First-principles data

In the lab, bulk AlN (wurtzite, P63mc) shows a band gap of 6.3 eV (298 K). According to rSCAN, a wurtzite AlN(101̄0) slab (d_slab = 5.4 Å) has a calculated smallest valence-to-conduction band gap at the same k-point of 3.083 eV.
In experiments on CdTe (wurtzite, P63mc), the band gap is 1.53 eV (nanostructure, micro-photoluminescence). According to GLLB-SC, the (10-10) surface of wurtzite CdTe (P63mc) (12.1 Å film) has a calculated smallest valence-to-conduction band gap at the same k-point of 2.135 eV.
At the HSE06@PBE level, ordered ZnS₀.₅Se₀.₅ (R3m) shows a calculated smallest valence-to-conduction band gap at the same k-point of 2.371 eV.
According to GGA-PBEsol, an ordered K₀.₅Li₀.₅AuS(010) slab (Amm2) (d_slab = 8.8 Å) (remark: doubtful: the cells may differ in a second way, such as a distortion that only some of them made, so their differences needn't come from the stated change) has a calculated smallest valence-to-conduction band gap at the same k-point of 1.894 eV.
According to HSE06@PBE, a sheet of HfZr3S8 (P-3m1) (2 layers) has a calculated smallest valence-to-conduction band gap at the same k-point of 1.995 eV.
At the r2SCAN+D3(BJ) level, a sheet of In2SeS (R3m) (4 layers) shows a calculated smallest valence-to-conduction band gap at the same k-point of 1.141 eV.
At the PBE+D3(BJ) level, GaAl₂P₂As (P3m1) shows a calculated smallest valence-to-conduction band gap at the same k-point of 1.529 eV.
Experiment gives bulk Si (Fd-3m) a smallest direct gap of 3.4 eV (300 K). At the HSE06@PBE level, a Si(001) slab (C2/m) (film thickness: 4.7 Å, termination: H) shows a calculated smallest valence-to-conduction band gap at the same k-point of 2.824 eV.
According to HSE06@PBE, LaSi2TaO8 (I-4m2) has a calculated smallest valence-to-conduction band gap at the same k-point of 5.125 eV.
According to PBE+D3(BJ), CuPt-ordered Ga₀.₅Al₀.₅As (R3m) has a calculated smallest valence-to-conduction band gap at the same k-point of 0.941 eV.
As measured, bulk NaSbO3 (ilmenite, R-3) has a band gap of 3.6 eV. According to HSE, the (11-20) surface of ilmenite NaSbO3 (R-3) (5.3 Å film) (remark: doubtful: the cells may differ in a second way, such as a distortion that only some of them made, so their differences needn't come from the stated change) has a calculated smallest valence-to-conduction band gap at the same k-point of 4.003 eV.
At the LDA level, the (11-20) surface of SnGe2 (P-3m1) (6.4 Å film, hydrogen-capped) shows a calculated smallest valence-to-conduction band gap at the same k-point of 1.208 eV.
According to HSE06@PBE, ordered Hf₀.₅Zr₀.₅O₂ (C2/m) has a calculated smallest valence-to-conduction band gap at the same k-point of 6.240 eV.
Experiment gives GeS0.5Se0.5 (alloy, Pnma) a smallest direct gap of 1.38 eV (polarised absorption and photoreflectance). According to HSE, ordered GeS₀.₅Se₀.₅ (Pmc2₁) has a calculated smallest valence-to-conduction band gap at the same k-point of 1.459 eV.
In the lab, bulk Si3N4 (c (cubic), Fd-3m) shows a band gap of 4.8 eV. At the HSE06@PBE level, a β-Si₃N₄(0001) slab (P6₃/m) (d_slab = 4.4 Å) shows a calculated smallest valence-to-conduction band gap at the same k-point of 2.753 eV.
In the lab, bulk C (diamond, Fd-3m) shows a smallest direct gap of 7.4 eV (single crystal, 300 K, type IIa, optical). At the SCC-DFTB+LJ (tight binding) level, the (111) surface plane of diamond (C) (film thickness: 10.3 Å, termination: H) shows a calculated smallest valence-to-conduction band gap at the same k-point of 7.276 eV.
In experiments on GaSe (R3m), the band gap is 2.3 eV (film, doped, 3 layers, 77 K, Scanning tunnelling spectroscopy). At the GGA-PBE level, a nanosheet of γ-GaSe (R3m) (2-layer-thick film) shows a calculated smallest valence-to-conduction band gap at the same k-point of 1.531 eV.
When bulk In2CdSe4 (P-42m) is measured, the smallest direct gap is 1.72 eV (photocurrent spectral response in a photoelectrochemical cell). At the GGA-PBE level, an In₂CdSe₄(101) slab (I4̄2m) (d_slab = 15.9 Å) shows a calculated smallest valence-to-conduction band gap at the same k-point of 0.852 eV.
At the BLYP level, a SnSi₂(010) slab (Imm2) (film thickness: 12.3 Å, termination: H) shows a calculated smallest valence-to-conduction band gap at the same k-point of 0.801 eV.
According to PBE0@PBE, RuGeS (Pmn2₁) has a calculated smallest valence-to-conduction band gap at the same k-point of 2.227 eV.
According to LDA, the (11-20) surface of ZnSiN2 (P3m1) (6.1 Å film) has a calculated smallest valence-to-conduction band gap at the same k-point of 1.497 eV.
According to HSE06@PBE, a BNbO₄(110) slab (I4₁/amd) (d_slab = 4.4 Å) has a calculated smallest valence-to-conduction band gap at the same k-point of 4.620 eV.
At the HSE06@PBE level, an AlYO₃(112̄0) slab (R3̄c) (d_slab = 8.0 Å) shows a calculated smallest valence-to-conduction band gap at the same k-point of 5.505 eV.
At the PBE0+D3(BJ)-ATM level, ordered InP₀.₈As₀.₂ (R3m) shows a calculated smallest valence-to-conduction band gap at the same k-point of 1.439 eV.
At the optB88-vdW level, a sheet of 1T-PtSe2 (P-3m1) (2 layers) shows a calculated smallest valence-to-conduction band gap at the same k-point of 0.812 eV.
In the lab, InTlSe2 (I4/mcm) shows a smallest direct gap of 1.36 eV (TlSe type, single crystal, forbidden direct transition, extrapolated to zero pressure, optical absorption). According to GGA-PBEsol, TlSe-type InTlSe₂ has a calculated smallest valence-to-conduction band gap at the same k-point of 0.326 eV.
Experimentally, bulk SnSe (orthorhombic (GeS-type, Pnma)) has a smallest direct gap of 1.07 eV (single crystal, 20 K, photoreflectance). At the HSE level, a nanosheet of α-SnSe (Pnma) (2-layer-thick film) shows a calculated smallest valence-to-conduction band gap at the same k-point of 1.521 eV.
According to PBE0@PBE, an Al₂GaP₃(010) slab (Imm2) (d_slab = 17.5 Å) has a calculated smallest valence-to-conduction band gap at the same k-point of 3.093 eV.
According to HSE06@PBE, an ordered Mg₀.₅Cd₀.₅S(112̄0) slab (P3m1) (d_slab = 6.1 Å) has a calculated smallest valence-to-conduction band gap at the same k-point of 3.519 eV.
According to RPBE, a Ga₂InAs₃(100) slab (I4̄m2) (d_slab = 10.4 Å) has a calculated smallest valence-to-conduction band gap at the same k-point of 0.881 eV.
Experimentally, bulk GeO2 (rutile, P42/mnm) has a band gap of 4.68 eV (10 K, optical absorption). At the PBE+D3(BJ) level, an alpha-PbO2-type GeO₂(100) slab (d_slab = 4.3 Å) shows a calculated smallest valence-to-conduction band gap at the same k-point of 2.223 eV.
At the LDA level, SnGe4Se2Te3 (Cm) shows a calculated smallest valence-to-conduction band gap at the same k-point of 0.253 eV.